DFT results

- tetragonal NaInSb2 (space group P-42_1m): r2SCAN+rVV10 volume per atom 30.0 Å3/atom
- hexagonal Na4PtIn (space group P6_3/mmc): r2SCAN volume per atom 28.7 Å3/atom
- hexagonal HfTiN2 (space group P6_3/mmc): r2SCAN volume per atom 10.7 Å3/atom
- tetragonal Al5AsP4 (space group I-4): HSE06 volume per atom 21.0 Å3/atom
- monoclinic KDy2CuO4 (space group P2/m): r2SCAN+U volume per atom 15.7 Å3/atom
- V2H (space group P42/mnm): r2SCANh volume per atom 9.5 Å3/atom
- YTc3Si (space group P4/nmm): r2SCAN+rVV10 volume per atom 17.1 Å3/atom
- Cs6InO3 (space group C2/m): r2SCAN+rVV10 volume per atom 54.7 Å3/atom
- ThB4 (space group P4/mbm): r2SCAN volume per atom 10.9 Å3/atom; vs observed: volume = 10.83 Å³/atom (diffraction)
- cubic Fe2CoRh (space group Fm-3m): r2SCAN volume per atom 12.5 Å3/atom
- monoclinic FeGaRh2O6 (space group Pc): r2SCAN+U volume per atom 9.9 Å3/atom
- rhombohedral Hf2TaN2 (space group R3m): PBEsol volume per atom 13.0 Å3/atom
- Al7Si2P7 (space group R3m): r2SCAN volume per atom 20.6 Å3/atom
- monoclinic (B3P4H16)(BF4) (space group Cm): r2SCAN+rVV10 volume per atom 10.4 Å3/atom
- rhombohedral HfMo2O8 (space group R-3): r2SCAN+rVV10 volume per atom 17.6 Å3/atom
- rhombohedral Ta2Zn3Al14Ge (space group R-3m): r2SCAN volume per atom 15.8 Å3/atom
- tetragonal BeSiN2 (space group P-4m2): r2SCAN+rVV10 volume per atom 8.2 Å3/atom; vs observed: BeSiN2 (Pna21): volume = 8.36 Å³/atom (diffraction)
- orthorhombic MgBe5As2Se3 (space group Imm2): r2SCAN+rVV10 volume per atom 17.4 Å3/atom
- TiNbRu2 (space group R-3m): r2SCAN volume per atom 15.1 Å3/atom
- tetragonal HfPdAu (space group I4mm): r2SCAN volume per atom 17.5 Å3/atom
- monoclinic CuB3SeS3 (space group C2/m): r2SCAN volume per atom 15.0 Å3/atom
- tetragonal Sc4Tc2AlSi (space group P4/mmm): r2SCAN volume per atom 17.4 Å3/atom
- monoclinic Li3Ta3OS2F12 (space group Cc): r2SCANh volume per atom 16.9 Å3/atom
- tetragonal CdP2 (space group P4_32_12): r2SCAN+rVV10 volume per atom 20.1 Å3/atom; vs observed: CdP2 (Pna21): volume = 23.07 Å³/atom (diffraction)